{"formula": "CsRbK2ZnAs2", "sg": "R3m, no. 160", "xc": "DFT-PBEsol", "computed smallest direct gap [eV]": 0.787}
{"formula": "MgPb3Sn2Se6", "sg": "P3m1, no. 156", "xc": "HISS", "computed smallest direct gap [eV]": 0.484, "hole mass (harmonic mean over directions) [m_e]": 0.132}
{"formula": "Li4NCl", "sg": "R-3m, no. 166", "case": "-1% biaxial strain in the (0001) plane", "xc": "GLLB-SC", "computed smallest direct gap [eV]": 4.254}
{"formula": "ScAgCr2O8", "sg": "I-4m2, no. 119", "case": "at 2.5 GPa", "xc": "hybrid DFT (HSE06)", "computed smallest direct gap [eV]": 1.945}
{"formula": "NaAsS2", "sg": "Pm, no. 6", "xc": "hybrid DFT (HSE06)", "computed smallest direct gap [eV]": 0.877, "observed": "NaAsS2 (P21/c): band gap 2.23 eV"}
{"formula": "Ba2SrP2O6", "sg": "C2/m", "xc": "hybrid DFT (HSE06)", "computed smallest direct gap [eV]": 1.045}
{"formula": "YSc2In3N6", "sg": "P3m1, no. 156", "xc": "hybrid DFT (HSE06)", "computed smallest direct gap [eV]": 2.732}
{"formula": "B4PAsSb2", "sg": "R3m, no. 160", "case": "+1% uniaxial strain along [11-20]", "xc": "hybrid DFT (HSE06)", "computed smallest direct gap [eV]": 1.902, "energy relative to the unstrained cell [meV/atom]": 1.265, "uniaxial stress, positive in tension [GPa]": 2.632}
{"formula": "MgSeO4", "sg": "I-4", "xc": "rSCAN", "computed smallest direct gap [eV]": 4.985}
{"formula": "Cs2MgI3Cl", "sg": "Immm, no. 71", "xc": "DFT-PBEsol", "computed smallest direct gap [eV]": 3.282}
{"formula": "SnCd3Te4", "sg": "I-42m, no. 121", "xc": "HSEsol", "computed smallest direct gap [eV]": 1.964}
{"formula": "SnMg3SeTe3", "sg": "Pmm2, no. 25", "xc": "HISS", "computed smallest direct gap [eV]": 1.919}